Calculated properties

[WC] ordered NbAs0.5P0.5(0 1 0) surface (No. 44), 3.4 Å thick film: electron affinity = 4.9 eV
[PBEsol] wurtzite aluminium arsenide(11-20) surface, 12.0 Å thick film: electron affinity = 3.9 eV [experiment: AlAs (F-43m): electron affinity 3.5 eV (300 K)]
[PBE] gallium monoarsenide, (10-10)-cut slab, ≈10 Å thick, As → Sb substitution at the outermost As sites: electron affinity = 3.7 eV
[PBE] ordered CdS0.8Se0.2(11-20) surface (No. 160), 6.3 Å thick film: electron affinity = 4.2 eV
[PBEsol] Al2BN3, sheet: electron affinity = 2.1 eV
[PBE0@PBE] ordered Ge0.5Si0.5O2(0 1 0) surface (No. 65), 6.1 Å thick film: electron affinity = 4.6 eV
[r2SCAN] dialuminum trisulfide(0001) surface (No. 167), 8.2 Å thick film: electron affinity = 4.5 eV
[HSE06@PBE] Cs2PtI6 (Fm-3m), (111) surface, 13.0 Å film: electron affinity = 4.5 eV
[LDA] ordered Mg0.6Zn0.4O(1 0 0) surface (No. 12), 13.0 Å thick film: electron affinity = 4.0 eV
[r2SCAN] ordered Sc0.75Al0.25N(11-20) surface (No. 166), 6.3 Å thick film: electron affinity = 2.3 eV
[r2SCAN+D3(BJ)] 2H-SnS2 (P-3m1), sheet, 1 layer: electron affinity = 5.2 eV [experiment: SnS2 (P-3m1): electron affinity 4.2 eV]
[PBEsol] ordered SrZr0.5Ti0.5O3(1 0 0) surface (No. 87), 5.7 Å thick film: electron affinity = 1.6 eV
[PBEsol] ordered HgS0.2Se0.8(11-20) surface (No. 160), 4.3 Å thick film: electron affinity = 4.2 eV
[PBEsol] MgSnSb2(11-20) surface (No. 160), 9.3 Å thick film: electron affinity = 4.5 eV
[r2SCAN] ordered Sn0.5Ge0.5Te(1 1 0) surface (No. 123), 6.1 Å thick film: electron affinity = 3.6 eV
[PBE] ordered In0.5Ga0.5P0.5Sb0.5(11-20) surface (No. 160), 6.4 Å thick film: electron affinity = 4.6 eV
[LDA] rhombohedral germanium(II) selenide, atomically thin sheet, layer count 1 (remark: doubtful): electron affinity = 3.8 eV [experiment: GeSe (Pnma): electron affinity 4.27 eV (ionisation energy less the band gap)]
[PBE] GeSb2Se2Te2, neutral V_Se (6-fold site) in a sheet, supercell of 28 atoms (remark: doubtful): electron affinity = 5.4 eV
[RPBE+D3] skippenite (Bi2Se2Te) (R-3m), sheet, 1 layer: electron affinity = 4.7 eV
[PBEsol] dithallium oxide, N_O in a sheet, 11.1% N-doped: electron affinity = 4.5 eV
[PBE] Al2CS(11-20) surface (No. 160), 6.9 Å thick film: electron affinity = 3.7 eV
[LDA] orthorhombic ZnGeN2 (Pna21), (100) surface, 5.4 Å film: electron affinity = 4.4 eV
[r2SCAN] Al2AsBi(11-20) surface (No. 160), 8.5 Å thick film: electron affinity = 4.0 eV
[r2SCAN+rVV10] BiSbS3 (No. 12), atomically thin sheet, 2-layer-thick film: electron affinity = 4.9 eV
[HSE06] Al3As2Sb(1 0 0) surface (No. 44), 8.3 Å thick film (remark: doubtful: the k-points may have missed a band edge, or a crossing of bands): electron affinity = 4.0 eV
[PBE] ordered InP0.6As0.4(11-20) surface (No. 160), 8.6 Å thick film: electron affinity = 4.1 eV
[PBEsol] indium mononitride(11-20) surface, 7.1 Å thick film: electron affinity = 4.9 eV [experiment: InN (P63mc): electron affinity 5.8 eV]
[PBEsol] aluminium monoxycarbide(11-20) surface (No. 187), 8.6 Å thick film: electron affinity = 2.9 eV
[PW91] In2GaS3, sheet: electron affinity = 4.3 eV
[PBE] InAs, (110) film, about 11 Å thick: electron affinity = 4.2 eV
[r2SCAN] ordered Sn0.5Ge0.5Se0.5Te0.5 (No. 26), atomically thin sheet, 3-layer-thick film (remark: doubtful): electron affinity = 3.5 eV
[HSE06] Bi2Sb2SeTe5, sheet: electron affinity = 4.3 eV